DFT results

formula; symmetry; case; method; calculated Eg [eV]; experiment
ordered KZr0.5Ti0.5O3; P2/m; superlattice, 2/2 stacking; B3PW91; 3.4; -
CoLaSr; Cmcm; -; AM05; 0.0; -
Y4C2SeS; R3m; 2 + 2 superlattice; HSE06 hybrid DFT; 1.0; -
1T-TaS2; P-3m1; -; HSE12s; 0.0; -
AgCuO3; C2; superlattice, 1/1 stacking; GW (G0W0 from r2SCAN); 1.0; -
Ga4LaCa; F-43m; -; rev-vdW-DF2; 0.0; -
ordered PbSe0.5S0.5; P-3m1; superlattice, 3/3 stacking; r2SCAN meta-GGA; 0.7; PbSe0.5S0.5 (alloy, Fm-3m): band gap = 0.33 eV (300 K)
PtCsFrH2; P4/mmm; superlattice, 2/2 stacking; HSE06 hybrid DFT; 2.1; -
rock-salt SnSe; Fm-3m; -; DFT-LDA; 0.0; SnSe (orthorhombic, Pnma): band gap = 0.9 eV
ZnMnSr2O2Se2; P3m1; -; HSE06 hybrid DFT; 2.2; -
AlZr2HfN; Cmcm; -; HISS; 0.0; -
LuYGe2; Pmma; superlattice, 1/1 stacking; HSE06 hybrid DFT; 0.0; -